DFT results

Sc2Ge2O7 (Fd-3m) by HSEsol -> volume 9.8 Å³/atom
tetragonal Al2Sr3O6 (I4/mmm) by HSE06 -> volume 12.8 Å³/atom
Mg4VO5 (I4/m) by r²SCAN+rVV10 -> volume 9.3 Å³/atom
monoclinic Ga2TeS2 (Cc) by HSE06 -> volume 25.4 Å³/atom
cubic BiAl27P26 (F-43m) by B3LYP -> volume 21.4 Å³/atom
Pb2ZrTiO6 (P4mm) by HSE06 -> volume 13.8 Å³/atom
monoclinic Ga3PtY2 (Cm) by r2SCAN -> volume 19.8 Å³/atom
monoclinic NaKSi2O5 (P2_1/c) by r2SCAN -> volume 13.5 Å³/atom [measured: volume = 14.52 Å³/atom (diffraction)]
Ga7Re(BF4)8 (P1) by HSEsol -> volume 15.5 Å³/atom
Pa2Ir6B (Fm-3m) by PBEsol -> volume 15.5 Å³/atom
hexagonal HfGdB4 (P6/mmm) by r2SCAN -> volume 11.1 Å³/atom
triclinic TaPb15Te24 (P1) by r²SCAN+rVV10 -> volume 33.8 Å³/atom
orthorhombic V2BC (Cmcm) by r2SCAN -> volume 9.1 Å³/atom
orthorhombic NiSeO4 (Cmcm) by r²SCAN+U+rVV10 -> volume 11.5 Å³/atom [measured: volume = 11.58 Å³/atom (diffraction)]
tetragonal WFe2O6 (P4_2/mnm) by HSE06 -> volume 10.6 Å³/atom [measured: WFe2O6 (Pbcn): volume = 10.59 Å³/atom (diffraction)]
hexagonal BiPd2Se (P-6m2) by r²SCAN+rVV10 -> volume 20.4 Å³/atom